Computed values

1. SiGe in P3m1, No. 156, point defect Ge(Si)^×, supercell of 36 atoms: r2SCAN meta-GGA computed maximum gap around the Fermi energy 0.551 eV, computed energy of the lowest unoccupied state relative to the highest occupied state 0.551 eV [measured: Si0.5Ge0.5 (alloy, amorphous): optical gap = 1.45 eV (film, hydrogenated a-Si,Ge:H, about 50 at.% Ge, glow discharge, Tauc plot)]
2. α-GeSe in Pnma, O substituting for Se, 1 in 16: HSE06 hybrid DFT computed maximum gap around the Fermi energy 1.521 eV, computed energy of the lowest unoccupied state relative to the highest occupied state 1.521 eV [measured: undoped GeSe (Pnma): band gap = 1.2 eV (optical)]
3. tetragonal zinc orthotitanate: HSE06 hybrid DFT computed maximum gap around the Fermi energy 4.241 eV, computed energy of the lowest unoccupied state relative to the highest occupied state 4.241 eV [measured: Zn2TiO4 (cubic inverse spinel, Fd-3m): optical gap = 3.44 eV (direct Tauc plot, phase assigned within multiphase powder, diffuse reflectance Tauc plot)]
4. HfSn4S6Se4 in P3m1, No. 156: HSE06+D3(BJ) computed maximum gap around the Fermi energy 0.984 eV, computed energy of the lowest unoccupied state relative to the highest occupied state 0.984 eV